DFT results

Ni₂GaSnAl [P2/m], SL with (m, n) = (1, 1) / DFT-LDA (remark: doubtful: it includes the strain energy of another functional's geometry) / energy of formation -0.43 eV per atom
ordered Hg₀.₅Zn₀.₂₅Cd₀.₂₅S [Cm], SL with (m, n) = (1, 1) / PET-MAD-S 1.6 (machine-learned potential) / energy of formation -0.56 eV per atom
YSiGe [P2/c], SL with (m, n) = (2, 2) / HSE06 hybrid DFT / energy of formation -0.55 eV per atom
TaNbFe [Fmmm] / GGA-PBEsol (remark: doubtful: the average over energy may be far from the value at the Fermi level itself, and can even change the other way) / density of states within about 0.4 eV of the Fermi level 1.164 states/eV per atom
LiCuAl₂Se₄ [I4̄] / PET-OMat-S (machine-learned potential) / energy of formation -0.86 eV per atom
Ni₂AsSe₂, freestanding sheet, 2L, parallel orientation, Se eclipsing Se / DFT-LDA / work function 5.39 eV
NbCoNi₄ [F4̄3m] / PBEsol+DMFT / largest lasting moment of a d shell in the paramagnet 1.294 μB / largest instantaneous moment of a d shell 1.760 μB / mass enhancement of the quasiparticles 3.193
Mn₅Fe [Cmmm] / MACE-MPA-0 (machine-learned potential) / volume 11.0 Å³ per atom
FeCoPd3 [R3m] / GGA-PBEsol / volume 13.3 Å³ per atom
cubic LaAlO₃ / evGW0@r2SCAN / calculated band gap 5.11 eV [expt.: LaAlO3 (R-3c): band gap = 5.6 eV (single crystal, optical measurement)]
ordered Mg₀.₇₅Zn₀.₂₅Se₀.₅S₀.₅ [Cmm2], SL with (m, n) = (1, 1) / evGW@r2SCAN / median energy of the optical transitions 8.592 eV
MnNi2Pd2Cu3 [P4/mmm], 2 + 2 superlattice / GGA-PBEsol (remark: not the ground state) / density 9.870 g/cm³ / mean distance to the nearest neighbour 2.520 Å / lattice constant a 3.767 Å / lattice constant c 13.66 Å / mean distance from Pd to its 8 nearest neighbours 2.632 Å / mean distance from Ni to its 8 nearest neighbours 2.455 Å
MgAu₂Al [P6₃/mmc] / r2SCAN meta-GGA / density 10.37 g/cm³ / mean distance to the nearest neighbour 2.693 Å / lattice constant a 4.362 Å / lattice constant c 8.649 Å / mean distance from Al to its 6 nearest neighbours 2.629 Å
GdInO₃ [P3̄m1], SL with (m, n) = (2, 2) / HSE06 hybrid DFT / largest spin moment on one atom 6.840 μB
FeCoRuGe [R3̄m], SL with (m, n) = (2, 2) / r2SCAN meta-GGA / bulk modulus 224 GPa
Sr₃MgSe₄ [P4/mmm] / r2SCAN meta-GGA / calculated band gap 2.49 eV
MgAuB₄ [P6/mmm], SL with (m, n) = (1, 1) / r2SCAN meta-GGA / density of states within about 0.4 eV of the Fermi level 0.255 states/eV per atom
ZrVTe₄ [P3̄m1], SL with (m, n) = (1, 1) / r2SCAN+D3(BJ)+SOC / density of states within about 0.4 eV of the Fermi level 0.571 states/eV per atom / largest spin moment on one atom 1.758 μB / largest orbital moment on one atom, in size 0.073 μB
Ga2RuIr [Fm-3m] / GGA-PBEsol / energy of formation -0.42 eV per atom
GdVO₄ [I4₁/amd] / r2SCAN meta-GGA / calculated band gap 3.28 eV
Li₂MnCl₄ [Cmmm] / SevenNet-l3i5 (machine-learned potential) / volume 20.3 Å³ per atom
LuScSe4 [P4/nmm], 4 + 4 superlattice / r2SCAN meta-GGA / energy of formation -1.54 eV per atom
Ti₂RhAu₃ [P4mm] / r2SCAN+rVV10 / density of states within about 0.4 eV of the Fermi level 0.633 states/eV per atom
Au [P6/mmm] / r2SCAN meta-GGA / density 17.33 g/cm³ / mean distance to the nearest neighbour 2.782 Å / lattice constant a 2.798 Å / lattice constant c 2.782 Å / mean distance from Au to its 8 nearest neighbours 2.794 Å [expt.: Au (fc cubic, Fm-3m): density = 19.3 g/cm³ (293 K)]